First-principles data

* lutetium phosphate (LuPO4) in No. 88: r2SCAN+rVV10 mean atomic volume 10 Å³/atom [lab value: LuPO4 (I41/amd): volume 11.45 Å³/atom (diffraction)]
* Na2PtTe2 in Cmc21, P substituting for Te (5-fold site), 1 in 12: r2SCAN+rVV10 total magnetization of the cell 1 μ_B, max. atomic spin moment ms 0.286 μ_B
* MgAg2GeSe4 in No. 82: GGA-PBEsol heat of formation -0.4 eV per atom
* Pd4CuAl3 in No. 123, (110) surface plane, 8.6 Å film: HSE (remark: doubtful: it includes the strain energy of another functional's geometry) E_surf 1.3 J/m^2
* Ca2AgZn2P3 in P63/mmc, neutral P-on-Ag antisite, 48-atom cell, from the pure elements: optPBE-vdW (remark: doubtful: it includes the strain energy of another functional's geometry) E_f 0.9 eV
* Ti2PtSi2 in No. 127, neutral B_i center, 30-atom cell, from the pure elements: r2SCAN+SOC E_f 1.0 eV
* Rh6In3B2Sn2 in No. 189, neutral v_Sn center, 26-atom cell, from the pure elements: r²SCAN E_f 3.4 eV
* CdAlSbS in R3m, (11-20) surface, 4.3 Å film: HSE electron affinity 3.1 eV
* ordered Mg0.5Zn0.5Se in No. 8, neutral Mg_Zn center (site 3 of 3), 24-atom cell: PBE0 calculated largest gap near EF 3.666 eV, calculated highest occupied to lowest unoccupied eigenvalue gap 3.666 eV
* Sc2ZnAl3 in No. 166: GGA-PBEsol mean atomic volume 17 Å³/atom
* Rb2MnCu2Te4 in No. 12, (001) surface plane, 9.6 Å film: r²SCAN average nearest-neighbour interatomic distance 2.846 Å, film thickness measured between the outermost atomic centers 6.721 Å, smallest interatomic separation 2.556 Å
* Ta4RhCo in No. 124, Al_Co center, 1 in 4: GGA-PBEsol electronic DOS in a window of about ±0.4 eV centered on the Fermi energy 0.875 states/eV per atom